Calculated properties

Compound  Symmetry  System  Theory  Remark  Result  experiment
HfZr2TiO8  I-42m  neutral Zr vacancy, 24-atom cell  r2SCAN meta-GGA  -  computed width of the largest electronic gap close to E<sub>F</sub> 2.555 eV; computed E<sub>LUMO</sub> − E<sub>HOMO</sub> 0.718 eV  -
SnGeSiN4  Pm  Al substituting for Ge (site 1 of 2), 1 in 4  HSEsol  -  computed width of the largest electronic gap close to E<sub>F</sub> 1.877 eV; computed E<sub>LUMO</sub> − E<sub>HOMO</sub> 0.000 eV; total magnetization of the cell 1 Bohr magnetons; max. atomic spin moment m<sub>s</sub> 0.290 Bohr magnetons  -
GeSb2Te4  -  sheet  PBE0@PBE  -  computed width of the largest electronic gap close to E<sub>F</sub> 1.212 eV; computed E<sub>LUMO</sub> − E<sub>HOMO</sub> 1.212 eV  -
MgAl<sub>2</sub>O<sub>4</sub> spinel  Fd-3m  neutral v<sub>O</sub>, supercell of 28 atoms  HSE06@PBE  -  computed width of the largest electronic gap close to E<sub>F</sub> 3.491 eV; computed E<sub>LUMO</sub> − E<sub>HOMO</sub> 3.491 eV  -
GeSi5  P-3m1  neutral Ge-on-Si antisite (site 1 of 5), 48-atom cell  DFT-LDA  doubtful  computed width of the largest electronic gap close to E<sub>F</sub> 0.584 eV; computed E<sub>LUMO</sub> − E<sub>HOMO</sub> 0.584 eV  -
cubic SrF<sub>2</sub>  Fm-3m  Ba<sub>Sr</sub>, 1 out of 8  HSE06@PBE  -  computed width of the largest electronic gap close to E<sub>F</sub> 8.981 eV; computed E<sub>LUMO</sub> − E<sub>HOMO</sub> 8.981 eV  -
trigonal SiC  P3m1  N<sub>C</sub> (site 4 of 5), doped with 20% nitrogen  DFT-LDA  -  computed width of the largest electronic gap close to E<sub>F</sub> 1.064 eV; computed E<sub>LUMO</sub> − E<sub>HOMO</sub> 0.000 eV  undoped SiC (4H, P63mc): band gap = 3.23 eV (approximate)
rhombohedral WMoS<sub>4</sub>  R3m  In<sub>Mo</sub>, 1 out of 4  GFN1-xTB (tight binding)  doubtful: it relaxed to a cell whose proportions differ from the given one's by over 8%  computed width of the largest electronic gap close to E<sub>F</sub> 0.827 eV; computed E<sub>LUMO</sub> − E<sub>HOMO</sub> 0.000 eV  Mo0.5W0.5S2 (R3m): band gap = 2.2 eV (nanostructure, 1 layer, 295 K, scanning tunnelling spectroscopy)
scheelite-type AgReO<sub>4</sub>  -  neutral v<sub>O</sub>, supercell of 24 atoms  HSE06@PBE  -  computed width of the largest electronic gap close to E<sub>F</sub> 2.676 eV; computed E<sub>LUMO</sub> − E<sub>HOMO</sub> 2.676 eV  -
orthorhombic Sc<sub>2</sub>InAlN<sub>4</sub>  Pmm2  Cd<sub>Al</sub>, 1 out of 4  B3LYP  doubtful: a missing or small moment may come from starting with too little spin, or none  computed width of the largest electronic gap close to E<sub>F</sub> 2.422 eV; total magnetization of the cell 0.000 Bohr magnetons; max. atomic spin moment m<sub>s</sub> 0.000 Bohr magnetons  -
2H-CuInO<sub>2</sub>  -  neutral v<sub>O</sub>, supercell of 32 atoms  PBE+D3  -  computed width of the largest electronic gap close to E<sub>F</sub> 0.429 eV; computed E<sub>LUMO</sub> − E<sub>HOMO</sub> 0.429 eV  -
WSTe  -  neutral S<sub>Te</sub> in a sheet, supercell of 36 atoms  vdW-DF-cx  -  computed width of the largest electronic gap close to E<sub>F</sub> 1.024 eV; computed E<sub>LUMO</sub> − E<sub>HOMO</sub> 1.024 eV  -
kyanite (Al2SiO5)  P-1  -  PBE0@PBE  -  computed width of the largest electronic gap close to E<sub>F</sub> 8.479 eV; computed E<sub>LUMO</sub> − E<sub>HOMO</sub> 8.479 eV  band gap = 9.4 eV (kyanite, 300 K, normal-incidence specular reflectance)
trigonal In<sub>3</sub>Ga<sub>3</sub>As<sub>5</sub>Sb  P3m1  neutral v<sub>Ga</sub> (site 2 of 3), supercell of 36 atoms  HSE06 hybrid DFT  doubtful: the run may have ended in a false, metastable or unconverged electronic or spin state  computed width of the largest electronic gap close to E<sub>F</sub> 0.249 eV; computed E<sub>LUMO</sub> − E<sub>HOMO</sub> 0.000 eV; total magnetization of the cell 0.173 Bohr magnetons; max. atomic spin moment m<sub>s</sub> 0.003 Bohr magnetons  -
PbGeS3  -  sheet  HSE06 hybrid DFT  -  computed width of the largest electronic gap close to E<sub>F</sub> 3.147 eV; computed E<sub>LUMO</sub> − E<sub>HOMO</sub> 3.147 eV  -
tetragonal SrBaH<sub>4</sub>  P4/mmm  -  r2SCAN meta-GGA  -  computed width of the largest electronic gap close to E<sub>F</sub> 1.091 eV; computed E<sub>LUMO</sub> − E<sub>HOMO</sub> 1.091 eV  -
hexagonal Ga<sub>2</sub>SeS  P6<sub>3</sub>mc  neutral Se<sub>Ga</sub> (next to 1 Ga and 3 Se), 32-atom simulation cell, -1.5% equibiaxial strain parallel to (0001)  r2SCAN meta-GGA  -  computed width of the largest electronic gap close to E<sub>F</sub> 0.761 eV; computed E<sub>LUMO</sub> − E<sub>HOMO</sub> 0.000 eV  -
trigonal In<sub>2</sub>Ga<sub>2</sub>Se<sub>3</sub>Te  P3m1  -  HSE03  -  computed width of the largest electronic gap close to E<sub>F</sub> 0.835 eV; computed E<sub>LUMO</sub> − E<sub>HOMO</sub> 0.835 eV  -
cubic MgHgIn<sub>4</sub>S<sub>8</sub>  F-43m  Au<sub>Hg</sub>, 1 out of 4  DFT (PBEsol)  -  computed width of the largest electronic gap close to E<sub>F</sub> 0.626 eV; computed E<sub>LUMO</sub> − E<sub>HOMO</sub> 0.000 eV  -
rhombohedral ScInAl<sub>2</sub>O<sub>6</sub>  R3  neutral v<sub>In</sub>, supercell of 40 atoms  LAK  -  computed width of the largest electronic gap close to E<sub>F</sub> 3.933 eV; computed E<sub>LUMO</sub> − E<sub>HOMO</sub> 0.019 eV  -
cubic Cu<sub>2</sub>O  Pn-3m  Hg<sub>Cu</sub>, 1 out of 16  HSE06 hybrid DFT  -  computed width of the largest electronic gap close to E<sub>F</sub> 0.936 eV; computed E<sub>LUMO</sub> − E<sub>HOMO</sub> 0.000 eV  undoped Cu2O (cubic, Pn-3m): band gap = 2.17 eV (298 K)
Al2SeS  R3m  Pb substituting for Al (next to 1 Al and 3 Se), 1 in 14  PBE+D3  -  computed width of the largest electronic gap close to E<sub>F</sub> 1.195 eV; computed E<sub>LUMO</sub> − E<sub>HOMO</sub> 0.000 eV  -
hexagonal LaYH<sub>6</sub>O<sub>6</sub>  P-6  neutral O<sub>i</sub>, supercell of 28 atoms  HSE06 hybrid DFT  -  computed width of the largest electronic gap close to E<sub>F</sub> 6.035 eV; computed E<sub>LUMO</sub> − E<sub>HOMO</sub> 6.035 eV  -
GaAl5P4Sb2  Cm  Mg substituting for Al (site 3 of 5), 10% Mg  r2SCAN meta-GGA  -  computed width of the largest electronic gap close to E<sub>F</sub> 0.206 eV; computed E<sub>LUMO</sub> − E<sub>HOMO</sub> 0.000 eV  -
YAl3N4  Cm  C substituting for N (site 3 of 8), 6.25% C  HSE06@PBE  doubtful  computed width of the largest electronic gap close to E<sub>F</sub> 1.612 eV  -
monoclinic Ga<sub>4</sub>AlSb<sub>5</sub>  Cm  -  PBE+D3(BJ)  -  computed width of the largest electronic gap close to E<sub>F</sub> 0.520 eV; computed E<sub>LUMO</sub> − E<sub>HOMO</sub> 0.520 eV  Al0.2Ga0.8Sb (alloy, F-43m): band gap = 0.94 eV (300 K, cast ingot, p-type 8.6e17 to 2.8e18 cm-3, optical)
potassium tetrachloroaurate  No. 14  Zn_Au center (site 2 of 2), on 1 of 4 sublattice sites  HSE06@PBE  -  computed width of the largest electronic gap close to E<sub>F</sub> 2.509 eV; computed E<sub>LUMO</sub> − E<sub>HOMO</sub> 0.809 eV; total magnetization of the cell 0.997 Bohr magnetons; max. atomic spin moment m<sub>s</sub> 0.096 Bohr magnetons  -
monoclinic Si<sub>2</sub>GeO<sub>6</sub>  C2  -  HSE06@PBE  -  computed width of the largest electronic gap close to E<sub>F</sub> 6.690 eV; computed E<sub>LUMO</sub> − E<sub>HOMO</sub> 6.690 eV  -
willemite-II Si<sub>3</sub>N<sub>4</sub>  -  -  HSE06@PBE  -  computed width of the largest electronic gap close to E<sub>F</sub> 5.487 eV; computed E<sub>LUMO</sub> − E<sub>HOMO</sub> 5.487 eV  Si3N4 (amorphous): band gap = 5.0 eV (298 K)
trigonal InGa<sub>3</sub>S<sub>4</sub>  P3m1  As<sub>S</sub> (site 2 of 4), 1 out of 16  HSE06+D3(BJ)  -  computed width of the largest electronic gap close to E<sub>F</sub> 1.797 eV; computed E<sub>LUMO</sub> − E<sub>HOMO</sub> 0.000 eV  -
chalcopyrite ZnSiP<sub>2</sub>  -  neutral Si<sub>Zn</sub>, supercell of 32 atoms  DFT-LDA  -  computed width of the largest electronic gap close to E<sub>F</sub> 0.787 eV; computed E<sub>LUMO</sub> − E<sub>HOMO</sub> 0.000 eV  ZnSiP2 (chalcopyrite, I-42d): band gap = 2.1 eV (earlier experiments on single crystals)
trigonal LaY<sub>2</sub>LuO<sub>6</sub>  P3m1  neutral La<sub>Y</sub> (4-fold site), supercell of 30 atoms  HSE06 hybrid DFT  -  computed width of the largest electronic gap close to E<sub>F</sub> 5.396 eV; computed E<sub>LUMO</sub> − E<sub>HOMO</sub> 5.396 eV  -